Relaxed structures from a DFT study of Ir on Hf's site in HfS2 (P-3m1)

They can include metastable forms and reference structures, such as a clean host or a free molecule. Learned potentials proposed many of the starting structures, and made any amorphous part.

A periodic cell (Hf17IrS36, charge -1), relaxed in r2SCAN+rVV10:
54
Lattice="10.8913 0 0 5.4457 9.4321 0 0 0 11.7602" pbc="T T T"
Ir 10.883 0.029 0.001
Hf 9.114 3.094 0.002
Hf 12.667 3.081 0
Hf 3.685 6.342 0.004
Hf 10.912 6.299 0.041
S 10.885 2.024 1.431
S 3.626 2.082 1.423
S 7.265 2.095 1.424
S 5.457 5.235 1.431
S 9.077 5.239 1.43
S 12.722 5.235 1.423
S 7.164 8.423 1.402
S 10.894 8.402 1.415
S 14.613 8.437 1.426
S 10.893 4.19 4.442
S 9.074 7.338 4.443
S 12.712 7.338 4.441
S 1.818 1.049 4.451
S 9.075 1.05 4.45
S 5.449 1.054 4.451
S 3.635 4.191 4.451
S 7.259 4.189 4.45
S 5.447 7.335 4.451
Hf 0 0 5.88
Hf 3.632 0.001 5.881
Hf 7.264 -0.001 5.88
Hf 1.816 3.143 5.88
Hf 5.446 3.145 5.889
Hf 9.077 3.143 5.88
Hf 3.632 6.289 5.88
Hf 7.26 6.287 5.88
Hf 10.894 6.289 5.871
S 3.629 2.095 7.319
S 7.263 2.093 7.317
S 10.893 2.098 7.308
S 5.445 5.243 7.32
S 9.081 5.242 7.308
S 12.705 5.241 7.309
S 7.263 8.383 7.308
S 10.893 8.38 7.309
S 14.521 8.382 7.31
S 1.732 1.006 10.333
S 5.447 1.03 10.344
S 9.156 1.022 10.328
S 3.624 4.206 10.341
S 7.265 4.197 10.332
S 10.897 4.191 10.332
S 9.083 7.326 10.327
S 12.722 7.337 10.334
S 5.464 7.443 10.365
Hf 5.437 3.131 11.72
Hf 7.356 0.002 11.757
Hf 7.256 6.309 11.758
Hf 8.995 9.415 11.758

A periodic cell (Hf17IrS36, charge +1), relaxed in r2SCAN+rVV10:
54
Lattice="10.8913 0 0 5.4457 9.4321 0 0 0 11.7602" pbc="T T T"
Hf 3.723 6.429 0.003
Hf 7.22 6.366 0.013
Hf 5.514 3.136 0.051
Hf 9.141 9.43 0.249
S 11.145 1.736 0.892
S 9.098 5.136 1.325
S 7.432 2.123 1.38
S 5.463 5.25 1.44
S 3.655 2.204 1.478
S 12.687 5.302 1.461
S 7.075 8.32 1.465
S 10.899 8.361 1.527
S 14.452 8.316 1.566
S 1.82 1.059 4.44
S 5.453 1.065 4.447
S 9.093 1.062 4.433
S 10.9 4.187 4.429
S 9.071 7.346 4.446
S 12.722 7.342 4.434
S 3.641 4.195 4.45
S 7.263 4.197 4.458
S 5.456 7.341 4.458
Hf 0.008 0.011 5.88
Hf 3.638 0.015 5.88
Hf 7.271 0.009 5.873
Hf 1.825 3.152 5.878
Hf 5.448 3.152 5.893
Hf 9.085 3.152 5.88
Hf 3.639 6.294 5.88
Hf 7.265 6.296 5.89
Hf 10.9 6.292 5.862
S 3.629 2.1 7.333
S 7.274 2.095 7.318
S 10.904 2.104 7.319
S 5.449 5.248 7.328
S 12.708 5.248 7.307
S 9.093 5.25 7.311
S 7.269 8.403 7.325
S 10.9 8.387 7.3
S 14.526 8.39 7.303
S 7.232 4.179 10.23
S 5.441 7.224 10.199
S 9.123 0.868 10.296
S 3.729 4.203 10.289
S 10.974 4.274 10.274
S 12.721 7.348 10.329
S 5.358 1.01 10.437
S 9.034 7.488 10.384
S 1.383 1.085 10.845
Hf 9.034 3.196 11.504
Hf 1.996 3.453 11.732
Hf 10.857 6.34 11.721
Ir 5.211 9.009 11.758
Hf 12.813 9.428 11.751

A periodic cell (Hf17IrS36, charge +1, atomic moments summing to 1.6 μB), relaxed in r2SCAN+rVV10:
54
Lattice="10.8913 0 0 5.4457 9.4321 0 0 0 11.7602" pbc="T T T"
Ir 0.013 0.012 0.026
Hf 7.304 0.005 0.008
Hf 3.652 6.315 0.04
Hf 7.26 6.315 0.03
Hf 10.902 6.303 0.026
S 10.894 1.979 1.399
S 3.612 2.096 1.426
S 7.282 2.107 1.43
S 5.458 5.232 1.439
S 9.078 5.229 1.438
S 12.707 5.227 1.434
S 7.174 8.44 1.421
S 10.895 8.399 1.433
S 14.616 8.44 1.425
S 1.811 1.046 4.433
S 9.079 1.042 4.438
S 5.45 1.056 4.446
S 3.633 4.191 4.441
S 7.255 4.186 4.447
S 10.897 4.18 4.423
S 5.442 7.335 4.447
S 9.071 7.337 4.44
S 12.72 7.336 4.431
Hf 3.63 0.007 5.873
Hf 1.818 3.146 5.873
Hf 5.439 3.147 5.889
Hf 9.083 3.144 5.872
Hf 3.631 6.28 5.878
Hf 7.253 6.283 5.879
Hf 10.898 6.282 5.859
Hf 5.446 9.43 5.879
Hf 12.707 9.425 5.876
S 3.62 2.092 7.32
S 7.266 2.092 7.309
S 10.896 2.096 7.305
S 5.442 5.246 7.329
S 9.084 5.242 7.303
S 12.703 5.236 7.308
S 7.263 8.386 7.312
S 10.888 8.374 7.301
S 14.524 8.381 7.315
S 1.734 0.994 10.347
S 5.455 1.038 10.335
S 3.64 4.207 10.329
S 7.263 4.205 10.327
S 10.89 4.201 10.33
S 9.065 7.331 10.337
S 12.73 7.339 10.346
S 9.182 0.995 10.358
S 5.453 7.466 10.379
Hf 1.81 3.119 11.722
Hf 5.44 3.132 11.748
Hf 9.078 3.126 11.727
Hf 3.598 -0.001 11.758

A periodic cell (Hf17IrS36, atomic moments summing to 0.9 μB), relaxed in r2SCAN+rVV10:
54
Lattice="10.8913 0 0 5.4457 9.4321 0 0 0 11.7602" pbc="T T T"
Hf 3.651 6.318 0.038
Hf 7.254 6.309 0.012
Hf 10.91 6.3 0.024
Hf 12.762 9.428 0.025
S 10.891 1.99 1.397
S 3.615 2.089 1.417
S 7.278 2.104 1.427
S 5.458 5.232 1.434
S 9.074 5.234 1.434
S 12.706 5.224 1.429
S 7.163 8.442 1.402
S 10.885 8.395 1.425
S 14.607 8.433 1.428
S 1.815 1.047 4.44
S 10.894 4.188 4.438
S 9.073 7.339 4.44
S 12.716 7.341 4.442
S 9.074 1.047 4.451
S 5.452 1.055 4.451
S 3.638 4.193 4.452
S 7.257 4.189 4.452
S 5.446 7.335 4.451
Hf 0.001 0 5.88
Hf 3.632 0.003 5.877
Hf 7.263 -0.001 5.883
Hf 1.817 3.144 5.878
Hf 5.447 3.144 5.893
Hf 9.078 3.143 5.878
Hf 3.634 6.288 5.883
Hf 7.26 6.287 5.881
Hf 10.894 6.289 5.868
S 3.626 2.093 7.319
S 7.265 2.094 7.322
S 10.895 2.098 7.308
S 5.446 5.244 7.325
S 9.082 5.243 7.307
S 12.704 5.239 7.308
S 7.266 8.385 7.308
S 10.889 8.379 7.309
S 14.525 8.385 7.32
S 1.742 1.001 10.329
S 5.461 1.036 10.332
S 3.639 4.21 10.333
S 7.269 4.203 10.327
S 10.886 4.198 10.325
S 9.069 7.328 10.334
S 12.729 7.344 10.342
S 9.179 0.999 10.354
S 5.45 7.451 10.369
Hf 3.592 0.002 11.735
Hf 1.799 3.103 11.722
Hf 5.439 3.128 11.735
Hf 9.093 3.123 11.75
Ir 0.003 0.005 11.759

A periodic cell (Hf17IrS36, charge -1), relaxed in r2SCAN+rVV10 with forces of up to 0.14 eV/Å left:
54
Lattice="10.8913 0 0 5.4457 9.4321 0 0 0 11.7602" pbc="T T T"
Hf 10.873 6.288 0.02
S 10.861 1.901 1.313
S 3.59 2.079 1.403
S 7.227 2.09 1.409
S 5.42 5.225 1.397
S 9.059 5.195 1.405
S 12.69 5.197 1.393
S 10.871 8.374 1.408
S 14.578 8.387 1.415
S 7.191 8.352 1.451
S 1.796 1.032 4.423
S 5.427 1.036 4.422
S 9.056 1.032 4.422
S 3.614 4.174 4.426
S 7.239 4.173 4.423
S 10.872 4.172 4.416
S 5.426 7.319 4.425
S 9.054 7.32 4.419
S 12.692 7.321 4.416
Hf 10.874 6.273 5.846
Hf 5.426 3.127 5.86
Hf 9.056 3.126 5.854
Hf 12.686 3.125 5.854
Hf 7.239 6.272 5.854
Hf 14.504 6.274 5.856
Hf 9.056 9.417 5.853
Hf 12.687 9.417 5.851
Hf 16.316 9.418 5.854
S 3.61 2.077 7.292
S 7.244 2.075 7.292
S 10.87 2.08 7.285
S 5.425 5.223 7.291
S 9.06 5.225 7.281
S 12.684 5.224 7.282
S 7.244 8.367 7.281
S 10.872 8.364 7.283
S 14.499 8.368 7.283
S 1.694 0.95 10.324
S 5.42 0.999 10.326
S 3.587 4.16 10.306
S 7.246 4.154 10.303
S 10.858 4.19 10.301
S 5.44 7.327 10.254
S 9.044 7.321 10.317
S 12.687 7.329 10.315
S 9.185 0.939 10.378
Hf 7.288 0.004 11.747
Hf 5.406 3.118 11.695
Hf 9.059 3.121 11.731
Hf 12.647 3.107 11.731
Hf 7.188 6.346 11.737
Hf 14.554 6.37 11.729
Ir 5.46 9.284 11.736
Hf 8.937 9.415 11.749

A periodic cell (Hf35IrS72, charge +1, atomic moments summing to 1.5 μB), relaxed in r2SCAN+rVV10:
108
Lattice="10.8913 -6.2881 -5.8801 0 12.5762 -5.8801 10.8913 6.2881 5.8801" pbc="T T T"
Ir 10.894 6.296 -11.743
S 10.892 -2.103 -7.331
S 9.083 1.041 -7.31
S 12.704 1.041 -7.31
S 7.266 4.193 -7.309
S 10.894 4.192 -7.306
S 14.521 4.194 -7.308
S 5.439 7.348 -7.305
S 9.078 7.34 -7.309
S 12.708 7.34 -7.309
S 16.348 7.349 -7.304
S 3.602 10.486 -7.305
S 7.251 10.485 -7.309
S 10.893 10.481 -7.314
S 14.537 10.483 -7.308
S 18.189 10.488 -7.3
Hf 7.276 -0.01 -5.876
Hf 10.894 -0.017 -5.876
Hf 14.511 -0.012 -5.876
Hf 5.447 3.147 -5.879
Hf 9.083 3.139 -5.877
Hf 12.704 3.139 -5.877
Hf 3.62 6.307 -5.877
Hf 7.26 6.293 -5.879
Hf 10.893 6.289 -5.873
Hf 14.526 6.293 -5.878
Hf 5.435 9.449 -5.873
Hf 9.074 9.439 -5.878
Hf 12.712 9.439 -5.877
Hf 16.354 9.449 -5.872
Hf 18.215 12.58 -5.872
Hf 1.791 9.481 -5.846
Hf 19.998 9.481 -5.841
S 10.893 -4.315 -4.471
S 9.087 -1.08 -4.454
S 12.7 -1.082 -4.455
S 9.072 11.534 -4.451
S 12.714 11.534 -4.45
S 1.723 11.593 -4.451
S 7.265 2.09 -4.448
S 10.893 2.085 -4.444
S 14.522 2.089 -4.448
S 5.441 5.248 -4.449
S 9.075 5.239 -4.446
S 12.711 5.239 -4.446
S 16.345 5.248 -4.449
S 3.619 8.404 -4.437
S 7.256 8.39 -4.449
S 10.893 8.389 -4.447
S 14.531 8.391 -4.449
S 18.168 8.404 -4.435
S 5.424 11.54 -4.448
S 16.363 11.54 -4.445
S 20.064 11.591 -4.448
S 1.722 0.989 -1.417
S 5.422 1.042 -1.426
S 9.072 1.048 -1.426
S 12.716 1.048 -1.425
S 16.365 1.042 -1.424
S 20.066 0.988 -1.414
S 3.619 4.177 -1.438
S 7.254 4.19 -1.427
S 10.894 4.192 -1.43
S 14.533 4.19 -1.426
S 18.166 4.178 -1.437
S 5.441 7.332 -1.426
S 9.076 7.342 -1.43
S 12.711 7.341 -1.43
S 16.346 7.332 -1.427
S 7.265 10.493 -1.427
S 10.894 10.498 -1.43
S 14.522 10.493 -1.427
S 9.088 13.663 -1.418
S 12.7 13.663 -1.419
S 10.893 16.901 -1.394
Hf 3.573 0.002 0.001
Hf 7.241 0.003 0.003
Hf 10.894 0.003 0.001
Hf 14.547 0.002 0.003
Hf 1.794 3.101 -0.034
Hf 5.436 3.133 0
Hf 9.075 3.143 0.001
Hf 12.712 3.143 0.001
Hf 16.35 3.132 0.002
Hf 19.991 3.104 -0.031
Hf 7.261 6.288 0.003
Hf 10.893 6.293 -0.002
Hf 14.526 6.289 0.003
Hf 5.448 9.435 0.002
Hf 9.083 9.443 0
Hf 12.704 9.442 0
Hf 7.276 12.596 0.003
Hf 10.894 12.599 0.003
S 3.599 2.095 1.429
S 7.252 2.099 1.434
S 10.894 2.1 1.438
S 14.534 2.097 1.435
S 18.186 2.098 1.434
S 5.44 5.234 1.43
S 9.079 5.241 1.433
S 12.709 5.241 1.432
S 16.348 5.235 1.43
S 7.266 8.388 1.432
S 10.893 8.389 1.429
S 14.522 8.388 1.432
S 9.083 11.54 1.435
S 12.704 11.539 1.435
S 10.896 14.684 1.459

A periodic cell (Hf35IrS72, charge -1), relaxed in r2SCAN+rVV10:
108
Lattice="10.8913 -6.2881 -5.8801 0 12.5762 -5.8801 10.8913 6.2881 5.8801" pbc="T T T"
S 10.896 -2.124 -7.317
S 9.089 1.034 -7.307
S 12.704 1.034 -7.307
S 7.27 4.189 -7.309
S 10.897 4.186 -7.3
S 14.524 4.19 -7.309
S 5.447 7.342 -7.307
S 9.081 7.333 -7.3
S 12.714 7.333 -7.3
S 16.349 7.343 -7.307
S 3.615 10.487 -7.318
S 7.254 10.474 -7.308
S 10.897 10.472 -7.308
S 14.541 10.474 -7.308
S 18.179 10.487 -7.318
Hf 9.138 -3.245 -5.879
Hf 7.287 -0.038 -5.88
Hf 10.897 -0.038 -5.865
Hf 5.452 3.138 -5.88
Hf 9.082 3.129 -5.873
Hf 12.712 3.13 -5.873
Hf 3.619 6.314 -5.88
Hf 7.259 6.289 -5.873
Hf 10.898 6.284 -5.871
Hf 14.537 6.29 -5.874
Hf 5.423 9.445 -5.867
Hf 9.073 9.433 -5.872
Hf 12.723 9.434 -5.873
Hf 16.372 9.445 -5.866
Hf 1.768 9.518 -5.88
Hf 3.524 12.571 -5.879
Hf 7.227 12.572 -5.88
Hf 10.897 12.571 -5.879
Hf 14.568 12.572 -5.881
Hf 18.272 12.572 -5.88
S 9.087 -1.083 -4.451
S 12.706 -1.083 -4.451
S 7.265 2.082 -4.451
S 14.529 2.083 -4.451
S 5.443 5.24 -4.451
S 16.352 5.24 -4.451
S 3.611 8.401 -4.453
S 18.183 8.401 -4.452
S 5.42 11.534 -4.452
S 9.073 11.529 -4.451
S 12.721 11.53 -4.451
S 16.374 11.534 -4.452
S 10.896 -4.299 -4.433
S 10.897 2.079 -4.443
S 9.079 5.234 -4.443
S 12.717 5.234 -4.443
S 7.255 8.386 -4.444
S 10.898 8.385 -4.443
S 14.539 8.387 -4.443
S 1.726 11.578 -4.441
S 20.066 11.578 -4.437
S 1.728 0.992 -1.444
S 5.421 1.033 -1.429
S 9.073 1.037 -1.429
S 12.72 1.037 -1.428
S 16.373 1.034 -1.428
S 20.063 0.994 -1.446
S 3.611 4.167 -1.427
S 7.255 4.181 -1.436
S 10.896 4.182 -1.437
S 14.538 4.181 -1.436
S 18.183 4.168 -1.428
S 5.442 7.327 -1.428
S 9.077 7.333 -1.437
S 12.716 7.333 -1.437
S 16.352 7.327 -1.429
S 7.266 10.486 -1.429
S 10.897 10.488 -1.437
S 14.528 10.485 -1.429
S 9.089 13.652 -1.428
S 12.706 13.652 -1.428
S 10.897 16.875 -1.438
Ir 0.002 0.004 0
Hf 1.764 3.042 0.001
Hf 5.421 3.122 -0.014
Hf 9.072 3.134 -0.006
Hf 12.721 3.134 -0.007
Hf 16.372 3.123 -0.015
Hf 3.616 6.249 0.001
Hf 7.257 6.277 -0.006
Hf 10.896 6.283 -0.009
Hf 14.536 6.277 -0.007
Hf 5.451 9.427 0
Hf 9.082 9.437 -0.008
Hf 12.711 9.436 -0.007
Hf 7.286 12.605 0
Hf 10.896 12.603 -0.013
Hf 9.138 15.81 -0.001
S 3.616 2.08 1.439
S 7.253 2.092 1.428
S 10.897 2.096 1.429
S 14.54 2.093 1.427
S 18.178 2.08 1.438
S 5.446 5.224 1.428
S 9.08 5.234 1.421
S 12.714 5.234 1.42
S 16.348 5.225 1.427
S 7.27 8.378 1.429
S 10.897 8.381 1.42
S 14.524 8.377 1.429
S 9.089 11.533 1.428
S 12.705 11.533 1.427
S 10.897 14.69 1.438

A periodic cell (Hf35IrS72, atomic moments summing to 0.8 μB), relaxed in r2SCAN+rVV10:
108
Lattice="10.8913 -6.2881 -5.8801 0 12.5762 -5.8801 10.8913 6.2881 5.8801" pbc="T T T"
S 10.886 -2.114 -7.321
S 9.084 1.038 -7.309
S 12.706 1.042 -7.311
S 7.265 4.193 -7.309
S 10.894 4.189 -7.303
S 14.519 4.191 -7.314
S 5.441 7.345 -7.307
S 9.077 7.337 -7.303
S 12.704 7.333 -7.313
S 16.345 7.344 -7.311
S 3.613 10.481 -7.317
S 7.255 10.48 -7.31
S 10.891 10.476 -7.314
S 14.535 10.479 -7.312
S 18.179 10.492 -7.307
Hf 9.106 -3.193 -5.883
Hf 7.274 -0.018 -5.88
Hf 10.902 -0.02 -5.875
Hf 14.511 -0.02 -5.877
Hf 5.448 3.143 -5.88
Hf 9.082 3.137 -5.876
Hf 12.708 3.137 -5.872
Hf 3.622 6.304 -5.879
Hf 7.259 6.294 -5.876
Hf 10.89 6.286 -5.871
Hf 14.529 6.288 -5.88
Hf 5.435 9.448 -5.873
Hf 9.073 9.434 -5.873
Hf 12.712 9.436 -5.88
Hf 16.353 9.44 -5.873
Hf 1.79 9.479 -5.877
Hf 7.24 12.574 -5.876
Hf 18.221 12.565 -5.853
Hf 19.993 9.492 -5.85
S 10.898 -4.315 -4.474
S 9.092 -1.085 -4.45
S 12.704 -1.082 -4.457
S 16.343 5.243 -4.452
S 5.417 11.541 -4.454
S 12.715 11.529 -4.452
S 1.711 11.594 -4.47
S 7.264 2.084 -4.449
S 10.893 2.082 -4.443
S 14.525 2.088 -4.448
S 5.438 5.246 -4.449
S 9.073 5.237 -4.443
S 12.712 5.24 -4.444
S 3.607 8.412 -4.447
S 7.253 8.39 -4.443
S 10.896 8.387 -4.444
S 14.527 8.386 -4.449
S 18.165 8.395 -4.442
S 9.073 11.531 -4.447
S 16.355 11.53 -4.443
S 20.054 11.577 -4.437
S 1.733 0.996 -1.443
S 5.432 1.043 -1.437
S 9.072 1.045 -1.428
S 12.714 1.043 -1.432
S 16.37 1.033 -1.426
S 20.075 0.98 -1.41
S 3.622 4.179 -1.438
S 7.26 4.188 -1.43
S 10.891 4.187 -1.435
S 14.534 4.184 -1.436
S 18.18 4.163 -1.432
S 5.444 7.331 -1.427
S 9.075 7.334 -1.435
S 12.714 7.338 -1.437
S 16.348 7.329 -1.43
S 7.262 10.485 -1.431
S 10.893 10.491 -1.436
S 14.523 10.49 -1.431
S 9.084 13.656 -1.422
S 12.695 13.659 -1.429
S 10.889 16.889 -1.405
Ir 0.002 -0.001 0
Hf 3.567 0.009 -0.026
Hf 10.894 -0.001 0.001
Hf 14.548 0 -0.003
Hf 1.793 3.081 -0.03
Hf 5.434 3.135 -0.006
Hf 9.075 3.138 0.001
Hf 12.714 3.139 -0.007
Hf 16.352 3.125 -0.006
Hf 7.258 6.286 0.001
Hf 10.897 6.288 -0.008
Hf 14.528 6.28 -0.003
Hf 5.448 9.431 0
Hf 9.079 9.437 -0.007
Hf 12.705 9.437 -0.003
Hf 7.276 12.593 -0.002
Hf 10.885 12.594 -0.004
S 3.608 2.082 1.427
S 7.252 2.095 1.432
S 10.896 2.098 1.435
S 14.533 2.094 1.431
S 18.174 2.093 1.437
S 5.442 5.23 1.432
S 9.083 5.241 1.434
S 12.71 5.237 1.424
S 16.346 5.228 1.427
S 7.268 8.383 1.434
S 10.893 8.384 1.424
S 14.522 8.381 1.43
S 9.081 11.532 1.432
S 12.703 11.536 1.429
S 10.901 14.688 1.442

A periodic cell (Hf17IrS36, charge +1, net moment 2 μB), relaxed in HSE06:
54
Lattice="10.8913 0 0 5.4457 9.4321 0 0 0 11.7602" pbc="T T T"
Ir 0.01 0.005 0.014
Hf 3.649 6.321 0.041
Hf 7.253 6.31 0.01
Hf 10.908 6.301 0.018
Hf 12.748 9.431 0.031
S 10.898 1.967 1.389
S 3.612 2.09 1.423
S 7.276 2.108 1.437
S 5.462 5.238 1.441
S 9.076 5.237 1.433
S 12.706 5.225 1.433
S 10.881 8.396 1.433
S 14.624 8.442 1.427
S 7.156 8.453 1.395
S 1.815 1.042 4.435
S 5.448 1.05 4.444
S 9.077 1.043 4.441
S 3.637 4.189 4.448
S 7.258 4.189 4.444
S 10.89 4.184 4.429
S 5.448 7.335 4.444
S 9.071 7.336 4.429
S 12.713 7.34 4.436
Hf 7.261 -0.001 5.88
Hf 1.815 3.141 5.875
Hf 5.448 3.141 5.891
Hf 9.077 3.142 5.876
Hf 3.632 6.288 5.88
Hf 7.261 6.287 5.878
Hf 10.89 6.288 5.862
Hf 5.446 9.43 5.88
Hf 9.077 9.429 5.874
S 3.625 2.089 7.318
S 7.267 2.092 7.323
S 10.89 2.095 7.311
S 5.448 5.245 7.324
S 9.081 5.24 7.31
S 12.7 5.24 7.307
S 7.262 8.385 7.314
S 10.891 8.378 7.31
S 14.522 8.386 7.321
S 1.724 0.995 10.342
S 5.467 1.039 10.333
S 3.641 4.211 10.332
S 7.269 4.198 10.328
S 10.885 4.2 10.322
S 9.072 7.327 10.326
S 12.732 7.345 10.342
S 9.195 0.979 10.377
S 5.447 7.471 10.38
Hf 3.598 0.004 11.733
Hf 1.809 3.116 11.722
Hf 9.091 3.127 11.746
Hf 5.438 3.135 11.751

A periodic cell (Hf17IrS36, charge -1), relaxed in HSE06:
54
Lattice="10.8913 0 0 5.4457 9.4321 0 0 0 11.7602" pbc="T T T"
Ir 10.885 0.022 0.002
Hf 9.117 3.093 0.001
Hf 3.687 6.348 0.004
Hf 7.253 6.317 -0.001
Hf 10.909 6.301 0.043
S 10.884 2.004 1.419
S 3.624 2.084 1.418
S 7.265 2.097 1.42
S 5.458 5.235 1.428
S 9.079 5.237 1.427
S 12.724 5.234 1.416
S 7.151 8.43 1.397
S 10.894 8.407 1.414
S 14.627 8.443 1.416
S 7.259 4.188 4.449
S 10.893 4.19 4.444
S 9.075 7.337 4.447
S 12.712 7.337 4.443
S 1.818 1.049 4.454
S 5.45 1.055 4.452
S 9.074 1.05 4.451
S 3.636 4.191 4.451
S 5.447 7.334 4.452
Hf 3.634 0.002 5.881
Hf 10.89 0 5.88
Hf 1.817 3.146 5.88
Hf 5.446 3.147 5.889
Hf 9.076 3.145 5.88
Hf 3.632 6.288 5.88
Hf 7.26 6.283 5.88
Hf 10.896 6.288 5.872
Hf 12.708 9.431 5.88
S 3.63 2.097 7.316
S 7.263 2.093 7.315
S 10.893 2.099 7.307
S 5.445 5.243 7.318
S 9.082 5.243 7.308
S 12.706 5.242 7.31
S 7.264 8.382 7.305
S 10.893 8.379 7.309
S 14.521 8.381 7.309
S 1.718 0.996 10.346
S 5.448 1.026 10.348
S 9.171 1.014 10.344
S 3.617 4.206 10.345
S 7.268 4.195 10.335
S 10.894 4.199 10.333
S 9.085 7.325 10.326
S 12.72 7.334 10.336
S 5.465 7.456 10.373
Hf 5.436 3.133 11.716
Hf 7.357 0.001 11.759
Hf 12.662 3.077 11.759
Hf 8.992 9.413 11.757

A periodic cell (Hf17IrS36, net moment 1 μB), relaxed in HSE06 with forces of up to 0.13 eV/Å left:
54
Lattice="10.8913 0 0 5.4457 9.4321 0 0 0 11.7602" pbc="T T T"
Ir 10.892 0.003 0.003
Hf 9.088 3.122 -0.001
Hf 10.904 6.302 0.018
Hf 14.535 6.321 0.037
Hf 12.757 9.428 0.036
S 10.891 1.967 1.381
S 3.614 2.09 1.413
S 7.269 2.105 1.434
S 5.454 5.238 1.429
S 9.067 5.239 1.423
S 12.701 5.222 1.423
S 10.876 8.402 1.422
S 14.621 8.441 1.421
S 7.144 8.457 1.377
S 1.816 1.042 4.441
S 9.084 1.047 4.448
S 7.267 4.191 4.448
S 10.893 4.186 4.439
S 5.455 7.337 4.445
S 9.074 7.334 4.438
S 12.72 7.339 4.445
S 5.456 1.052 4.459
S 3.642 4.193 4.459
Hf 7.276 -0.001 5.884
Hf 1.816 3.138 5.876
Hf 5.46 3.148 5.893
Hf 9.08 3.14 5.879
Hf 3.645 6.296 5.882
Hf 7.263 6.287 5.879
Hf 10.895 6.288 5.865
Hf 5.449 9.428 5.88
Hf 9.077 9.427 5.877
S 3.635 2.092 7.31
S 7.272 2.091 7.324
S 10.894 2.092 7.308
S 5.452 5.246 7.324
S 9.084 5.24 7.305
S 12.711 5.241 7.3
S 7.265 8.381 7.309
S 10.897 8.381 7.304
S 14.532 8.386 7.323
S 1.717 0.993 10.342
S 5.463 1.038 10.338
S 3.633 4.211 10.34
S 7.266 4.2 10.331
S 10.878 4.198 10.331
S 9.066 7.331 10.329
S 12.723 7.35 10.346
S 9.191 0.983 10.376
S 5.435 7.473 10.381
Hf 3.594 0.005 11.724
Hf 1.799 3.104 11.722
Hf 5.439 3.131 11.744
Hf 7.242 6.311 11.755

A periodic cell (Hf17IrS36, charge +1), relaxed in HSE06:
54
Lattice="10.8913 0 0 5.4457 9.4321 0 0 0 11.7602" pbc="T T T"
Hf 3.724 6.431 0.002
Hf 7.223 6.353 0.007
Hf 5.513 3.135 0.053
Hf 9.13 9.424 0.261
S 11.153 1.717 0.88
S 9.094 5.131 1.32
S 7.432 2.123 1.381
S 5.464 5.249 1.445
S 7.061 8.326 1.45
S 3.646 2.207 1.479
S 12.691 5.309 1.463
S 10.905 8.358 1.531
S 14.463 8.317 1.56
S 1.824 1.058 4.44
S 5.454 1.065 4.444
S 9.092 1.063 4.435
S 10.898 4.193 4.431
S 9.071 7.344 4.438
S 12.72 7.344 4.435
S 3.645 4.197 4.451
S 7.267 4.202 4.452
S 5.459 7.34 4.455
Hf 0.008 0.008 5.88
Hf 3.642 0.008 5.878
Hf 7.271 0.009 5.873
Hf 1.824 3.154 5.879
Hf 5.456 3.153 5.891
Hf 9.083 3.154 5.881
Hf 3.641 6.298 5.88
Hf 7.269 6.298 5.889
Hf 10.898 6.299 5.864
S 3.634 2.099 7.327
S 7.275 2.094 7.321
S 10.902 2.104 7.32
S 5.451 5.25 7.325
S 9.093 5.252 7.315
S 12.708 5.253 7.307
S 7.272 8.402 7.325
S 10.903 8.39 7.307
S 14.525 8.393 7.306
S 7.225 4.181 10.225
S 5.435 7.234 10.203
S 9.133 0.862 10.309
S 3.732 4.207 10.286
S 10.979 4.268 10.276
S 12.719 7.348 10.326
S 5.354 1.005 10.443
S 9.035 7.489 10.386
S 1.364 1.083 10.858
Hf 9.033 3.185 11.493
Hf 2.002 3.463 11.734
Hf 10.856 6.339 11.72
Ir 5.211 9.012 11.757
Hf 12.801 9.425 11.756

A periodic cell (Hf17IrS36, charge +1, net moment 2 μB), relaxed in DD-RSH-CAM:
54
Lattice="10.8913 0 0 5.4457 9.4321 0 0 0 11.7602" pbc="T T T"
Ir 0.008 0.005 0.011
Hf 7.253 6.31 0.007
Hf 10.908 6.301 0.018
Hf 14.539 6.32 0.041
Hf 12.746 9.428 0.033
S 10.899 1.967 1.388
S 3.613 2.09 1.424
S 7.276 2.108 1.438
S 5.462 5.238 1.443
S 9.076 5.237 1.437
S 12.706 5.224 1.438
S 10.88 8.396 1.438
S 14.625 8.442 1.427
S 7.153 8.455 1.392
S 1.814 1.042 4.432
S 5.448 1.05 4.442
S 9.077 1.044 4.439
S 3.636 4.189 4.444
S 7.258 4.189 4.441
S 10.89 4.184 4.427
S 5.447 7.335 4.441
S 9.072 7.336 4.428
S 12.713 7.339 4.433
Hf 1.815 3.141 5.875
Hf 5.447 3.142 5.89
Hf 9.078 3.142 5.877
Hf 3.632 6.288 5.88
Hf 7.261 6.287 5.878
Hf 10.891 6.288 5.863
Hf 5.446 9.43 5.879
Hf 9.077 9.429 5.874
Hf 12.707 9.431 5.881
S 3.625 2.09 7.321
S 7.266 2.093 7.326
S 10.891 2.095 7.314
S 5.448 5.245 7.327
S 9.081 5.241 7.313
S 12.701 5.24 7.311
S 7.263 8.385 7.316
S 10.89 8.378 7.313
S 14.523 8.386 7.324
S 1.724 0.995 10.34
S 5.467 1.039 10.329
S 3.64 4.212 10.328
S 7.27 4.198 10.325
S 10.885 4.201 10.319
S 9.074 7.327 10.323
S 12.73 7.344 10.34
S 9.196 0.979 10.378
S 5.447 7.47 10.379
Hf 3.599 0.005 11.731
Hf 1.808 3.118 11.722
Hf 9.094 3.129 11.75
Hf 5.438 3.136 11.75
